Q: What does DFT-r2SCAN give for AuBa2NiSb2 [P-6m2]?
A: The elastic stiffness c33 is 73.56 GPa, the elastic stiffness c44 is 25.97 GPa, the Poisson's ratio (Hill) is 0.282, the aggregate compressional wave velocity VP is 3.534 km s⁻¹, the isotropic aggregate VS is 1.947 km s⁻¹ and the elastic Debye temperature θD is 207.9 K.

Q: What does SevenNet-0 (machine-learned potential) give for AsO8Sc2V [Amm2]?
A: The G_VRH is 42.33 GPa, the isotropic Young's modulus in the Voigt–Reuss–Hill (VRH) scheme is 107.6 GPa, the Poisson's ratio (Hill) is 0.271, the aggregate compressional wave velocity VP is 6.168 km s⁻¹, the isotropic aggregate VS is 3.458 km s⁻¹ and the elastic Debye temperature θD is 482.0 K.

Q: What does MACE-MPA-0 (machine-learned potential) give for FeO6Pb2Ta [I4/m] (remark: not the ground state)?
A: The minimum optical phonon frequency ω_min at the Γ point (imaginary modes negative) is -58.46 cm⁻¹.

Task: estimate the DFT-r2SCAN result for Au2MgSiTe4 [I-42m] (remark: doubtful: the gap is so narrow that the bands may be inverted).
Answer: me* 0.04 m_e

Task: estimate the DFT-HSE06 result for W3Mo3Ni2 [P4mm].
Answer: calculated E_gap 0.00 eV

Task: estimate the DFT-r2SCAN result for Pd2Ru3Ta3 [Pmmm] ((100) plane strained biaxially by -0.75%).
Answer: cell volume per atom 15.3 Å³ per atom

Q: What does PBEsol+DMFT give for FeMnS2 [P-4m2] (-1.5% biaxial (001) strain at constant perpendicular cell length) (remark: not the ground state)?
A: The maximum long-time d-shell magnetic moment in the paramagnetic phase is 1.737 Bohr magnetons, the max. instantaneous d moment is 2.580 Bohr magnetons and the mass enhancement m*/m is 3.065.

Task: estimate the HSE12s result for Pu2O2Te [P-3m1].
Answer: total magnetic moment per atom 2.00 μB per atom

Task: estimate the PBEsol+DMFT result for MnNi5Fe2 [I4/mmm].
Answer: maximum long-time d-shell magnetic moment in the paramagnetic phase 3.374 Bohr magnetons and max. instantaneous d moment 3.566 Bohr magnetons

Q: What does MACE-MPA-0 (machine-learned potential) give for Al5Co3IrPt [P4mm]?
A: The formation energy per atom is -0.73 eV per atom.

Experimentally, InNaO2 (R-3m) has an optical gap of 3.85 eV (from a Tauc plot, at an unstated temperature, by diffuse reflectance, on a powder).
Task: estimate the DFT-HSE06 result for InNaO2 [R-3m] ([1-100] axis strained uniaxially by -2.4%).
Answer: calculated E_gap 3.60 eV

Q: What does optB88-vdW give for Ga2La3Rh2Zn [Imm2] (remark: doubtful: it includes the strain energy of another functional's geometry)?
A: The relative energy E_rel (reference: Amm2 ordering) is -0.718 meV atom⁻¹.

Task: estimate the DFT-HSE06 result for Au5Ir [C2/m].
Answer: cell volume per atom 16.9 Å³ per atom

Q: What does optPBE-vdW give for C2Fe2Sm [I4/mmm]?
A: The electronic density of states near the Fermi level (within about 0.2 eV) is 1.627 states/eV per atom, the spin polarization ratio near the Fermi energy is 62.46 % and the maximum atom-resolved spin moment is 5.414 Bohr magnetons.

Q: What does DFT-PBEsol give for AlCuMg2Te4 [I-42m]?
A: The minimum optical phonon frequency ω_min at the Γ point (imaginary modes negative) is 51.66 cm⁻¹, the average electronic part of the relative permittivity is 7.539 and the orientationally averaged refractive index in the long-wavelength limit is 2.746.

Task: estimate the SevenNet-0 (machine-learned potential) result for Si5Ge3Sn2 [Cm] (+0.75% uniaxial strain along [001]).
Answer: cell volume per atom 24.0 Å³ per atom

Measurements on unstrained PoZn (F-43m) find a volume of 31.39 Å³/atom (diffraction).
Q: What does DFT-HSE06 give for wurtzite PoZn ((0001) plane strained biaxially by +3%)?
A: The cell volume per atom is 33.5 Å³ per atom.

Task: estimate the DFT-r2SCAN result for CaCuS3Sc [Cmcm].
Answer: formation energy per atom -1.82 eV per atom

Task: estimate the DFT (LDA) result for Ag2O4SiZn [I-4].
Answer: me* 0.28 m_e

Task: estimate the optB88-vdW result for Ti2SnPtSe8 [P2/m].
Answer: electronic density of states near the Fermi level (within about 0.4 eV) 0.365 states/eV per atom

Task: estimate the DFT-PBEsol result for AlGeTe3 [P21/m].
Answer: density ρ 5.503 g cm⁻³, average distance from each atom to its closest neighbor 2.663 angstrom, unit cell dimension a 6.005 angstrom, b-axis lattice constant 3.936 angstrom, length of lattice vector c 12.32 angstrom and angle between the a and c axes of the conventional cell 90.23 degrees

Q: What does SCAN give for NaAlTiSe4 [I-4] (remark: doubtful)?
A: The hole effective mass mh* harmonically averaged over directions is 1.746 m_e.

Q: What does DFT-r2SCAN give for Hf3Si4Ta3 [Amm2] ([100] axis strained uniaxially by +2%)?
A: The unit cell dimension a is 3.714 angstrom, the b-axis lattice constant is 9.546 angstrom, the length of lattice vector c is 9.491 angstrom, the density ρ is 11.75 g cm⁻³, the average distance from each atom to its closest neighbor is 2.551 angstrom and the minimum first-shell distance around Ta is 2.627 angstrom.

Task: estimate the DFT-HSE06 result for MgMnO6Sn2 [R3] (remark: doubtful: it includes the strain energy of another functional's geometry).
Answer: formation energy per atom -1.95 eV per atom

Task: estimate the DFT (LDA) result for C9H8BrNS [P-1].
Answer: calculated minimum direct band gap 1.953 eV

Task: estimate the rev-vdW-DF2 result for O2S [Aea2] (pressurized to 3 GPa).
Answer: me* 1.81 m_e

Q: What does DFT-r2SCAN give for AsCoO4 [Pnc2] (remark: doubtful: it includes the strain energy of another functional's geometry)?
A: The formation energy per atom is -1.30 eV per atom.

As measured, NbO4Y (C2/c) has a volume of 12.36 Å³/atom (diffraction).
Q: What does DFT-HSE06 give for T-NbO4Y?
A: The cell volume per atom is 12.3 Å³ per atom.

Q: What does EAM (force field) give for Au7W [I4/mmm] (remark: doubtful: it relaxed to a cell whose proportions differ from the given one's by over 8%)?
A: The minimum optical phonon frequency ω_min at the Γ point (imaginary modes negative) is 57.06 cm⁻¹.

Q: What does DFT-HSE06 give for ordered Hg0.2Mg0.8S [I-4]?
A: The formation energy per atom is -1.28 eV per atom.

Q: What does DFT-r2SCAN give for Br12OsS2 [C2/m] (pressurized to 1.5 GPa)?
A: The total magnetic moment per atom is 0.13 μB per atom.

Q: What does PET-OMAD-S (machine-learned potential) give for CaCu2In2S5 [P1]?
A: The cell volume per atom is 22.3 Å³ per atom.